Simulation summary

PBE run on Lu4PO4Cl (space group C2/m) (remark: doubtful) finished: lattice parameter along the a axis = 13.60 Å, c-axis lattice parameter = 7.702 Å, cell angle beta (conventional cell) = 120.7 °, average distance from the Lu site to its 4 nearest neighbors = 2.186 Å
PBE run on Ag1 Pt1 (space group Pm) finished: theoretical energy band gap = 0.00 eV
PBE run on Ag3 Li1 (space group P63/mmc), +2% biaxial strain in the (0001) plane finished: theoretical energy band gap = 0.00 eV
LDA run on CuAu-ordered Ga0.5Al0.5As (space group P-4m2) (remark: doubtful) finished: electron band mass = 0.14 m_0
PBE0@PBE run on Al1 Ga2 P3 (space group P3m1) finished: theoretical energy band gap = 2.87 eV
PBE run on ψ-Au3In2, +1% uniaxial strain along [11-20] finished: lattice parameter along the a axis = 4.674 Å, c-axis lattice parameter = 5.761 Å, calculated density = 12.38 g/cm³, average nearest-neighbor distance = 2.832 Å, minimum distance from In to its nearest neighbors = 2.810 Å, longest In–neighbour distance in the first coordination sphere = 3.453 Å [experiment: unstrained Au3In2 (P-3m1): a = 4.537, c = 5.659 Å (X-ray diffraction)]
PET-OMat-S (machine-learned potential) run on ordered CdS0.75Te0.25 (space group Amm2), +3% biaxial strain in the (010) plane finished: strain energy = 11.59 meV/atom, average in-plane stress (tensile positive) = 2.200 GPa
PBE0 run on Cd1 F4 Pb1 (space group P4/mmm) finished: theoretical energy band gap = 5.26 eV
LDA run on Cd1 Te1, +2% biaxial strain in the (111) plane finished: theoretical energy band gap = 0.37 eV [experiment: unstrained Cd1 Te1 (cubic, F-43m): band gap 1.45 eV]
PBE run on Ti2TaNb3N6 (space group Cm) finished: minimum distance from Ta to its nearest neighbors = 2.121 Å, longest Ta–neighbour distance in the first coordination sphere = 2.215 Å
r²SCAN run on B4 Ge1 Zn1 (space group Pmmm), at 6 GPa finished: near-Fermi-level density of states (DOS, window half-width ≈ 0.2 eV) = 0.183 states/eV per atom
r²SCAN+rVV10 run on ordered CuIn0.5Ga0.5O2 (space group P2/m), on the lattice of Cu2InAlO4 finished: theoretical minimum direct band gap = 1.150 eV
r²SCAN run on S1 Se1 Ta1 (space group R3m) finished: near-Fermi-level density of states (DOS, window half-width ≈ 0.2 eV) = 0.747 states/eV per atom, mean carrier speed at the Fermi energy = 2.747 10⁵ m/s
PBEsol run on In3 N8 Sc4 Y1 (space group Pm), +2% biaxial strain in the (001) plane finished: average volume per atom = 12.5 Å³ per atom
MACE-MPA-0 (machine-learned potential) run on W5Nb (space group Cmmm) (remark: without LO-TO splitting) finished: highest phonon wavenumber at q = 0 (without LO–TO splitting) = 220 cm⁻¹
PBEsol run on Lu2CoAl8 (space group P4/mmm), +0.75% shear strain between [100] and [001] finished: near-Fermi-level density of states (DOS, window half-width ≈ 0.4 eV) = 0.319 states/eV per atom, strain energy = 0.215 meV/atom, σ_shear = 0.539 GPa